Simulation summary

Calculations on AlCu$_3$Ti$_2$ (space group Cmmm, No. 65) with HSE12s (remark: doubtful: it relaxed to a cell whose proportions differ from the given one's by over 8%) yield a calculated band gap of 0.00 eV. Calculations on CoTi$_2$Si$_2$ (space group P4/mbm, No. 127) with optB88-vdW yield a calculated band gap of 0.00 eV. With DFT-r2SCAN, we obtain for Zn2SbTi3O8 (space group R-3m) (on the lattice of Zn2SbNi3O8) a calculated band gap of 0.00 eV. When unstrained Cr2B (tetragonal, I4/mcm) is measured, the band gap is 0 eV (metallic, no gap). With WC, we obtain for tetragonal Cr$_2$B (under uniaxial strain of +2% in the [001] direction) a calculated band gap of 0.00 eV. With M06-2X, we obtain for CdAg$_2$GeSe$_3$Te (space group Cm, No. 8) a calculated band gap of 3.23 eV. With MS-PBEl, we obtain for C$_{10}$H$_8$N$_2$ (space group P2$_1$/c, No. 14) a calculated band gap of 3.40 eV. Calculations on COSe (space group R3m, No. 160) (at the lattice parameters of COS) with DFT (LDA) yield a calculated band gap of 3.11 eV. With DD-PBE0, we obtain for C$_2$H$_5$N$_3$S$_3$ (space group Cc, No. 9) a calculated band gap of 3.33 eV. Calculations on IrSr$_2$ (space group Fm-3m, No. 225) with DFT-r2SCAN yield a calculated band gap of 0.00 eV. In the lab, TaP (I41md) shows a band gap of 0 eV (metallic, no gap). Calculations on TaP (space group Fm-3m, No. 225) with DFT-HSE06 yield a calculated band gap of 0.00 eV. With DFT-r2SCAN, we obtain for Pb$_2$CaS$_3$ (space group P-3m1, No. 164) (at the lattice parameters of CaSn$_2$S$_3$) a calculated band gap of 1.37 eV. With rVV10, we obtain for C4N5Se3 (space group P-1) (+2% biaxial strain in the (001) plane) a calculated band gap of 0.00 eV. With DFT-r2SCAN, we obtain for LaBaGe$_2$ (space group Cmcm, No. 63) a calculated band gap of 0.00 eV. Calculations on Sc$_2$HfLa$_6$ (space group C2/m, No. 12) (C2/m chemical order, 67% hetero-pairs) with DFT-PBEsol yield a calculated band gap of 0.00 eV. With DFT-HSE06, we obtain for SrCaCuO2F2 (space group Cmcm) a calculated band gap of 0.00 eV. Calculations on La2HfScGa4 (space group P4/mmm) with DFT (LDA) yield a calculated band gap of 0.00 eV. Calculations on AlInS$_3$ (space group P6$_3$/mmc, No. 194) (+1% isotropic strain within the (10-10) plane) with HSE06@PBE yield a calculated band gap of 2.08 eV. With HSE06+D3, we obtain for α-CO (space group P213) (at 1 GPa) a calculated band gap of 7.72 eV. Calculations on GaSc$_3$Y$_2$N$_6$ (space group Pm, No. 6) with GW (G0W0@r²SCAN) yield a calculated band gap of 1.13 eV. Calculations on CaY2ZrO6 (space group R3) (+4.5% shear strain between [0001] and [11-20]) with DFT-HSE06 yield a calculated band gap of 6.27 eV. In experiments on Ga2Te5 (I4/m), the smallest direct gap is 1.36 eV (film, optical absorption corrected for scattering). With DFT-HSE06, we obtain for Ga$_2$Te$_5$ (space group I4/m, No. 87) a calculated band gap of 1.62 eV. With HLE16, we obtain for Tl$_2$TeO$_2$F$_4$ (space group I4/m, No. 87) a calculated band gap of 2.85 eV. With PBEsol+DMFT, we obtain for RuNi3Cu4 (space group P-4m2) a calculated band gap of 0.00 eV. With HSE06+D3(BJ), we obtain for Sn$_4$S$_5$Te$_3$ (space group P3m1, No. 156) (under uniaxial strain of +2% in the [1-100] direction) a calculated band gap of 0.00 eV.